Simulation summary

## Sc2CBi (R-3m)
DFT-r2SCAN results
net magnetization: 0.00 μB/atom

## rhombohedral NdZnAsO (R-3m)
DFT-HSE06 results
remark: 4f levels left out
theoretical direct gap E_g^dir: 1.77 eV
theoretical band gap with SOC: 1.46 eV
experimental value: NdZnAsO (P4/nmm): band gap 1.9 eV (optical), optical gap 1.9 eV (roughly, at an unstated temperature, by optical measurement)

## rhombohedral Sc₆UO₁₂ (R-3)
DFT-r2SCAN results
shear modulus G: 71 GPa
tensile modulus: 188 GPa

## tetragonal CaSc₈Pt₁₀ (I4/m)
DFT-r2SCAN results
V/N: 18.9 A^3/atom

## orthorhombic Cs₄CaIn₂As₄ (Pccm)
a learned potential, on slabs that it relaxed and DFT didn't results
area-weighted surface energy of the Wulff shape (MLIP-relaxed slabs, no DFT relaxation): 0.19 J m-2
area fraction of the dominant facet family in the Wulff shape (MLIP-relaxed slabs, no DFT relaxation): 47 %
Wulff shape flatness (MLIP-relaxed slabs, no DFT relaxation): 1.27
elongation of the Wulff construction from slabs optimized with a machine learning interatomic potential but not with DFT: 3.42
Wulff shape sphericity (MLIP-relaxed slabs, no DFT relaxation): 0.72

## tetragonal InAlSi₂Te₆ (I4/mcm)
DFT-HSE06 results
theoretical direct gap E_g^dir: 0.80 eV

## Zn4NiS5 (I-4), (210) surface
PET-MAD, on structures that it relaxed and DFT didn't results
remark: on (210), next to Ni
energy barrier for dissociating gaseous H₂ on the surface from a machine learning force field (MLFF), with structures optimised by the same model: 0.76 eV
H₂ dissociation TS energy from a machine-learning potential on structures it optimized: 0.76 eV
dissociative adsorption energy of H₂ with fragments on neighboring sites, relaxed and evaluated with a machine-learned potential: 0.68 eV

## triclinic Y₅W₆O₂₆ (P-1)
r2SCAN+U results
remark: the magnetic order is undecided
net magnetization: 0.03 μB/atom

## tetragonal YZr₂N₃ (P4/nmm)
DFT-r2SCAN results
average surface energy of the equilibrium crystal shape: 1.21 J m-2
area fraction of the dominant facet family in the Wulff shape: 56 %
flatness of the Wulff polyhedron: 1.24
elongation of the Wulff shape: 1
E_f of a 5 nm nanoparticle: -1.778 eV atom⁻¹

## tetragonal CaPr₂Y₂Pt₂Bi (I-42m)
DFT-r2SCAN results
V/N: 27.7 A^3/atom

## monoclinic CsRu₃O₆ (P2₁/m)
DFT-r2SCAN results
V/N: 16.6 A^3/atom

## trigonal Dy₂O₃ (P-3m1)
DFT-r2SCAN results
V/N: 13.4 A^3/atom
experimental value: Dy2O3 (Ia-3): volume 15.01 Å³/atom (diffraction)